Computed values

Au3TaS2Te2 in Cmm2, -2.4% biaxial strain in the (010) plane, other dimensions held
functional: HSE06@PBE
calculated smallest direct gap: 1.867 eV

skutterudite-type nickel triphosphide
functional: revPBE
average volume per atom: 15 Å³ per atom
measured: volume 14.92 Å³/atom (diffraction)

SrAg$_4$AsSb in R3m, rhombohedral, uniaxial strain ε = -2.4% along [0001]
functional: DFT (PBEsol)
a-axis length: 4.620 Å
c-axis length: 23.89 Å
ρ: 8.074 g/cc
mean NN distance: 2.777 Å
min. As–1NN distance: 2.640 Å
longest As–neighbour distance in the first coordination sphere: 2.719 Å

Se in P3121, -2.25% biaxial strain in the (0001) plane, other dimensions held
functional: PBE+D3(BJ)
strain energy E$_s$: 3.903 meV/atom
mean in-plane stress σ$_∥$ (positive = tensile): -1.232 GPa

ordered In$_{0.5}$Al$_{1.5}$O$_3$ in R3, rhombohedral, (11-20) in-plane biaxial strain of +3%
functional: SevenNet-0+D3(BJ) (machine-learned potential)
average volume per atom: 10 Å³ per atom

MgAu$_2$SnSe$_4$ in C2/m, monoclinic
functional: DFT (PBE)
average volume per atom: 24 Å³ per atom

Hf$_2$TiC$_3$ in P-3m1, trigonal, (0001) in-plane biaxial strain of -0.75%
functional: DFT (PBE)
a-axis length: 3.201 Å
c-axis length: 7.896 Å
ρ: 10.45 g/cc
mean NN distance: 2.257 Å
min. Ti–1NN distance: 2.219 Å
longest Ti–neighbour distance in the first coordination sphere: 2.219 Å

chalcopyrite LiInSe2 in I-42d
functional: DFT (PBE)
minimum optical phonon frequency ω$_{min}$ at the Γ point (imaginary modes negative): 62.74 cm-1